crystal & space group & method & average volume per atom [Å^3/atom] & experimental value \\
\hline
Al₃AsSe₂S & Amm2 & r²SCAN+rVV10 & 23.6 & - \\
Li₂RhAl & Fm3̄m & r2SCAN & 12.7 & Li2RhAl (F-43m): volume = 13.57 Å³/atom (diffraction) \\
stannous iodide & Cmc2₁ & optB86b-vdW & 41.2 & - \\
Cu2W2O6Se & Fd-3m & r2SCAN & 12.8 & - \\